Computed values

When gamma-caesium lead triiodide (uniaxial strain ε = -0.8% along [100]) is calculated with DFT (r2SCAN), the calculated smallest direct gap is 2.913 eV.

We ran RS-DDH on Fr2Au6Se3S in Cm and found that its calculated smallest direct gap is 2.689 eV.

When GaAlN2 in P3m1 (under biaxial strain of +2.4% in the (10-10) plane) is calculated with LC-ωPBE, the calculated smallest direct gap is 9.133 eV.

We ran CAM-B3LYP on GeAs2Te4 in R-3m and found that its calculated smallest direct gap is 1.861 eV.

When Cs2Sn2Cl5I in Amm2 (under biaxial strain of -2% in the (001) plane) is calculated with hybrid DFT (HSE06), the calculated smallest direct gap is 1.842 eV, the strain energy is 4.786 meV atom⁻¹ and the mean in-plane normal stress in the tension-positive convention is -1.042 GPa.

We ran SOGGA on Mg2SiO4 (dimagnesium silicate) in P-3m1 and found that its calculated smallest direct gap is 4.651 eV. In the lab, Mg2SiO4 (forsterite, Pnma) shows an optical gap of 7.5 eV (single crystal, onset of absorption, possibly excitonic, band gap may be higher, optical transmission).

When BiAlO3 in Cm is calculated with hybrid DFT (HSE06), the calculated smallest direct gap is 3.872 eV.

We ran HSE06+D3(BJ) on SbSCl (antimony sulfochloride) in P3m1 and found that its calculated smallest direct gap is 1.771 eV.

We ran DFT (LDA) on InTe (indium(II) telluride) in R-3m (under biaxial strain of -1.6% in the (0001) plane) and found that its calculated smallest direct gap is 0.409 eV. In experiments on unstrained InTe (I4/mcm), the band gap is 0.22 eV (polycrystal, optical absorption).

When GaAl2P2Sb in Imm2 is calculated with DD-RSH-CAM, the calculated smallest direct gap is 1.427 eV.

When SrCa2F6 in P-31m is calculated with evGW0@r2SCAN, the calculated smallest direct gap is 10.94 eV.

When palmierite-type Ba3Nb2O8 (under biaxial strain of -0.8% in the (0001) plane) is calculated with hybrid DFT (HSE06), the calculated smallest direct gap is 6.260 eV.

We ran B1WC on MoCl6 in R-3 (under an applied pressure of 8 GPa) and found that its calculated smallest direct gap is 1.412 eV.

We ran hybrid DFT (HSE06) on Ga5P2AsBi2 in C2 and found that its calculated smallest direct gap is 0.576 eV and its reciprocal of the direction-averaged inverse hole effective mass is 0.081 m_0.

We ran GLLB-SC on TiSiC2 in P3m1 (-2% uniaxial strain along [0001]) and found that its calculated smallest direct gap is 2.120 eV.

We ran hybrid DFT (HSE06) on ScGaAl2N4 in P3m1 (uniaxial strain ε = -1% along [0001]) and found that its calculated smallest direct gap is 4.356 eV.

We ran hybrid DFT (HSE06) on Zn4AsPN6 in Cm (under biaxial strain of -1% in the (010) plane) and found that its calculated smallest direct gap is 4.091 eV.

When Ba2ZrPdO6 in Fm-3m is calculated with TPSSh, the calculated smallest direct gap is 2.211 eV.

When Sr3BSbO3 in P6_3/mmc is calculated with r2SCAN0+SOC, the calculated smallest direct gap is 3.766 eV.

We ran HSE06+D3(BJ) on PSe2S3F in P1 and found that its calculated smallest direct gap is 2.248 eV and its reciprocal of the direction-averaged inverse hole effective mass is 0.556 m_0.

When Al2S2BrI in Pmm2 is calculated with HSE06+D3, the calculated smallest direct gap is 2.683 eV.

When RuPSe in P21/c (+1.5% biaxial strain in the (001) plane) is calculated with BLYP (remark: doubtful: the gap is so narrow that the bands may be crossed or inverted), the calculated smallest direct gap is 0.568 eV.

When RbScZnBr6 in P312 is calculated with N12-SX, the calculated smallest direct gap is 4.215 eV.

When YSF (yttrium sulfofluoride) in Pnma ((001) in-plane biaxial strain of -3%, no out-of-plane cell relaxation) is calculated with TASK, the calculated smallest direct gap is 4.628 eV.